DFT results

Compound & Symmetry & Case & Functional & Remark & Result & measured \\
\hline
tetragonal BiCoO$_3$ & P4mm & P = 6 GPa & DFT-PBEsol & - & calculated band gap 0.0 eV & BiCoO3 (tetragonal perovskite, P4mm) at ambient pressure: band gap = 1.7 eV (powder, soft X-ray emission and absorption) \\
SnSSe & - & sheet & HSE06@PBE & doubtful & conduction band minimum below the vacuum level 4.8 eV & - \\
Ca3In3CdPb & R-3m & - & MACE-MPA-0 (machine-learned potential) & - & modulus of rigidity (Hill average) 11.45 GPa; Hill Young's modulus E$_H$ 30.30 GPa; elastic stiffness constant C$_{11}$ 40.74 GPa; elastic stiffness constant C$_{12}$ 18.85 GPa; elastic stiffness constant C$_{13}$ 21.40 GPa; elastic stiffness constant C$_{33}$ 56.00 GPa & - \\
SnWO5 & Pmn21 & - & CHGNet 0.3.0 (machine-learned potential) & - & atomic volume 15 Å3/atom & - \\
orthorhombic TaTi$_3$Si$_4$ & Pmmm & - & DFT-PBE & - & density of states within about 0.2 eV of the Fermi energy 0.609 states/eV per atom & - \\
Ruddlesden–Popper Ba$_3$Zr$_2$O$_7$ & - & - & optB88-vdW & - & atomic volume 17 Å3/atom & - \\
trigonal HfWN$_2$ & P$\bar{3}$m1 & biaxially strained by +1% in the (10$\bar{1}$0) plane & SevenNet-l3i5 (machine-learned potential) & - & atomic volume 11 Å3/atom & - \\
trigonal PtNiSn$_2$ & P$\bar{3}$m1 & - & DFT-PBE & - & ΔE$_f$ -0.4 eV per atom & - \\
RuNi & P3m1 & - & rSCAN & - & calculated band gap 0.0 eV & - \\
rock-salt ScN & Fm-3m & - & DFT-PBE & - & longitudinal sound speed in the polycrystalline material 9.771 km s⁻¹; transverse elastic wave velocity in the polycrystal 6.051 km s⁻¹; elastic Debye temperature θ$_D$ 880.8 K & Debye temperature = 721 K \\
In2GaPSb2 & Imm2 & - & DFT-PBEsol & - & ρ$_{calc}$ 5.417 g/cm^3; mean nearest-neighbour (NN) spacing 2.625 Å; unit-cell parameter a 4.334 Å; cell length b 4.368 Å; unit-cell edge length c 18.59 Å; mean distance between the gallium site and the 4 closest atoms 2.564 Å & - \\
Ag2PbPI & P3m1 & - & rev-vdW-DF2 & - & lowest zone-center optical phonon frequency (negative if imaginary) 34.61 cm-1 & - \\
trigonal GaAlAs$_2$ & P3m1 & - & DFT-PBE & doubtful: it includes the strain energy of another functional's geometry & ΔE$_f$ -0.4 eV per atom & - \\
tetragonal Ba$_2$PbZrO$_6$ & P4/mmm & - & DFT-PBEsol & - & atomic volume 15 Å3/atom & - \\
rhombohedral HfTiCN & R3m & - & DFT-PBEsol & - & ρ$_{calc}$ 9.756 g/cm^3; mean nearest-neighbour (NN) spacing 2.186 Å; unit-cell parameter a 3.124 Å; unit-cell edge length c 15.25 Å; mean distance between the titanium site and the 6 closest atoms 2.175 Å & - \\
cinnabar HgTe & - & biaxially strained by +1.5% in the (0001) plane & PBE+D3 & - & lowest zone-center optical phonon frequency (negative if imaginary) 24.51 cm-1 & - \\
hexagonal ZrTe$_2$ & P6$_3$/mmc & - & LDA (VWN) & doubtful: it includes the strain energy of another functional's geometry & ΔE vs. 1T structure 129.3 meV/atom & - \\
CaH$_4$MgO$_4$ & - & two-dimensional crystal, constrained to the CaH$_4$CdO$_4$ lattice & DFT-PBE & - & calculated E$_g$^dir 3.419 eV & - \\
Ba5Ge3H & I4/mcm & - & DFT-r2SCAN & doubtful: it includes the strain energy of another functional's geometry & ΔE$_f$ -0.7 eV per atom & - \\
monoclinic FeTaO$_2$Te$_2$ & P2/m & - & PET-OMat-S (machine-learned potential) & - & modulus of rigidity (Hill average) 31.50 GPa; Hill Young's modulus E$_H$ 85.70 GPa; highest Gamma-point phonon wavenumber of the calculated cell 575.2 cm-1; Voigt-Reuss-Hill Poisson ratio ν$_{VRH}$ 0.360; longitudinal sound speed in the polycrystalline material 4.322 km s⁻¹; transverse elastic wave velocity in the polycrystal 2.019 km s⁻¹ & - \\
B1 LuN & - & - & DFT-r2SCAN & doubtful: the gap is so narrow that the bands may be crossed or inverted & calculated E$_g$^dir 0.824 eV & smallest direct gap = 1.55 eV (optical absorption edge) \\
Ni2NH & P-4m2 & at 4 GPa & DFT-PBE & doubtful & density of states within about 0.2 eV of the Fermi energy 0.300 states/eV per atom & - \\
Er3Co13C2 & P6/mmm & - & DFT-PBE & 4f levels left out & calculated lowest unoccupied minus highest occupied band energy on the Brillouin-zone sampling grid (can exceed the band gap, 0 if smaller than 0.1 eV) 0.00 eV & - \\
tetragonal Al$_3$PAs$_2$ & I$\bar{4}$m2 & - & DFT-PBE & - & ΔE$_f$ -0.5 eV per atom & - \\
trigonal WMoSe$_2$Te$_2$ & P3m1 & biaxially strained by +3% in the (0001) plane & rev-vdW-DF2 & - & average in-plane stress (tensile positive) 4.852 GPa & - \\
rhombohedral GeSi$_7$ & R3m & constrained to the SnSi$_7$ lattice & DFT-PBEsol & - & calculated band gap 0.5 eV & - \\
rhombohedral Ta$_3$Co$_8$Al & R3m & P = 15 GPa & PET-OMat-S (machine-learned potential) & - & atomic volume 12 Å3/atom & - \\
cubic CsPbBr3 & Pm-3m & -0.8% uniaxial strain along [111] & PW91 & - & atomic volume 43 Å3/atom & unstrained CsPbBr3 (Pm-3m): volume = 40.45 Å³/atom (diffraction) \\
trigonal CuZnO$_2$ & P3m1 & - & SevenNet-l3i5 (machine-learned potential) & - & atomic volume 12 Å3/atom & - \\
Sb2SSeTe & R3m & - & HSE06+D3(BJ) & doubtful: the step to a band edge, which was taken from another method's bands, may not hold here & calculated E$_g$^dir 0.312 eV & - \\
trigonal CdZnTe$_2$ & P3m1 & +1.5% (0001) biaxial strain, out-of-plane dimension fixed & PBEsol+D3 & without LO-TO splitting & highest phonon wavenumber at q = 0 (without LO–TO splitting) 186 cm-1 & - \\
forsterite (Mg$_2$SiO$_4$) & - & under uniaxial strain of +1.5% in the [100] direction & HSE06@PBE & - & calculated band gap 6.7 eV & unstrained Mg2SiO4 (forsterite, Pnma): band gap = 8.8 eV \\